| formula | symmetry | case | lab value | theory | remark | result |
|---|---|---|---|---|---|---|
| MnRb₄O₃ | P-1 | - | - | PBE+U | - | net moment 0.00 μB/atom |
| YFO (YFeO₃) | Pm-3m | - | - | DFT (r2SCAN) | - | net moment 0.74 μB/atom |
| FeCo2Sn3 | Cmmm | -1% uniaxial strain along [100] | - | PET-OMat-S (machine-learned potential) | - | energy relative to the unstrained cell 0.554 meV/atom; uniaxial stress, positive in tension -1.048 GPa |
| rhombohedral elemental bismuth | R-3m | ε_[1-100] = -3%, uniaxial | unstrained Bi (R-3m): volume 35.38 Å³/atom (diffraction) | DFT-PBEsol | - | volume 34.1 Å³/atom |
| TiV₄CN₄ | P3m1 | in the W₄TiCN₄ lattice | - | DFT-PBE | - | net moment 0.14 μB/atom |
| WPI | P-6m2 | - | - | r2SCAN+rVV10 | - | density of states within about 0.2 eV of the Fermi level 0.647 states/eV per atom |
| luzonite Ga₀.₇₅Al₀.₂₅As | P-43m | -1.2% isotropic strain within the (001) plane | Ga0.75Al0.25As (alloy, F-43m): band gap 1.81 eV (film, 300 K, direct, reflectivity) | HSE06+D3(BJ)-ATM | - | calculated smallest direct gap 1.696 eV |
| AgNi | R-3m | ε_[0001] = +1.5%, uniaxial | - | DFT-PBEsol | without LO-TO splitting | top optical phonon 238 cm-1 |
| NiAu | P4/mmm | spins alternating (001) planes | - | DFT-PBE | - | volume 14.3 Å³/atom |
| lead monoselenide (PbSe) | Fm-3m | in the PbS lattice | unstrained PbSe (Fm-3m): bulk modulus 54.1 GPa (298 K) | DFT-PBE | - | bulk modulus 72 GPa |
| NbVC₂ | P-6m2 | at 15 GPa | - | DFT-PBE | - | change in volume -4.979 % |
| NbHfPb₂O₆ | P4/mmm | +2.25% isotropic strain within the (100) plane | - | DFT-PBE | - | volume 14.4 Å³/atom |